With PET-OMAD-S (machine-learned potential), we obtain for B2 IrAl (Pm-3m) (at p = 7.5 GPa) a volume of 12.9 Å³ per atom.
With PBEsol, we obtain for FePO3 (R3m) (-1.5% equibiaxial strain in (0001)) a volume of 12.4 Å³ per atom.
With PBEsol, we obtain for Fe3Pt4Ni5 (Pmmm) (-1.2% [001] uniaxial strain) a volume of 12.3 Å³ per atom.
When SrSi2 (P4132) is measured, the volume is 23.26 Å³/atom (diffraction). Calculations on cubic SrSi2 with PET-OMat-S (machine-learned potential) yield a volume of 23.5 Å³ per atom.
With LDA, we obtain for SnSi3O8 (R3m) (at 1.5 GPa) a volume of 18.7 Å³ per atom.
As measured, LaSO (Cmce) has a volume of 19.43 Å³/atom (diffraction). Calculations on LaSO (Cmce) with r2SCAN yield a volume of 19.6 Å³ per atom.
Calculations on NbMo (Pm-3m) with MS2 yield a volume of 16.5 Å³ per atom.
With PBE, we obtain for Pd2NI (P42) a volume of 21.9 Å³ per atom.
Calculations on BaPbZrNbO6 (P4mm) (at p = 5 GPa) with r2SCAN yield a volume of 13.7 Å³ per atom.
With MACE-MPA-0+D3(BJ) (machine-learned potential), we obtain for ordered GaTe0.5Se0.5 (P-6m2) (at p = 2 GPa) a volume of 25.7 Å³ per atom.
As measured, BeF2 (P3121) has a volume of 11.21 Å³/atom (100 K, diffraction). Calculations on quartz-type BeF2 (P3121) with PBE yield a volume of 12.0 Å³ per atom.
With PBEsol, we obtain for ordered NiGe0.5Si0.5 (Pmn21) a volume of 12.5 Å³ per atom.
Calculations on GaAlS3 (R-3) with PBE yield a volume of 18.1 Å³ per atom.
In experiments on unstrained Sn2F3I (Cmcm), the volume is 22.97 Å³/atom (diffraction). Calculations on Sn2F3I (Cmcm) (+0.5% [100] uniaxial strain) with PBEsol yield a volume of 21.8 Å³ per atom.
Calculations on NbW3C2N2 (Pmm2) (-1% equibiaxial strain in (001)) with r2SCAN yield a volume of 10.4 Å³ per atom.
With PBEsol, we obtain for ordered Ta0.5Nb0.5P (Imm2) a volume of 15.5 Å³ per atom.
Calculations on ordered MgS0.5Se0.25Te0.25 (P3m1) with PBE yield a volume of 26.6 Å³ per atom.
Calculations on TiNb3O8 (P2/m) with PBEsol yield a volume of 11.3 Å³ per atom.
Calculations on YInN2 (P21/m) with PBEsol yield a volume of 13.5 Å³ per atom.
With PBEsol, we obtain for ordered AlAs0.25Sb0.75 (Cm) (+0.75% equibiaxial strain in (010)) a volume of 27.9 Å³ per atom.
Calculations on RbLaSn2O6 (P4/mmm) with MACE-MPA-0 (machine-learned potential) yield a volume of 14.0 Å³ per atom.
Calculations on FeCoB2 (Pmc21) (-1.2% equibiaxial strain in (001)) with PBEsol yield a volume of 7.6 Å³ per atom.
Calculations on CoPtNi (P3m1) with PBEsol yield a volume of 12.3 Å³ per atom.
Calculations on Au2BiSbS4 (Cc) (+1.5% uniaxial strain along [001]) with PBE (remark: doubtful: the cell may not be fully relaxed) yield a volume of 34.2 Å³ per atom.